How well do first-principles methods describe Zr3Cu4Si6 (I4/mmm)?

### Volume
| source | value | notes |
|---|---|---|
| r2SCAN | 14.95 Å³/atom | calculated |
| PBE | 15.15 Å³/atom | calculated |
| experiment | 15.17 Å³/atom | diffraction |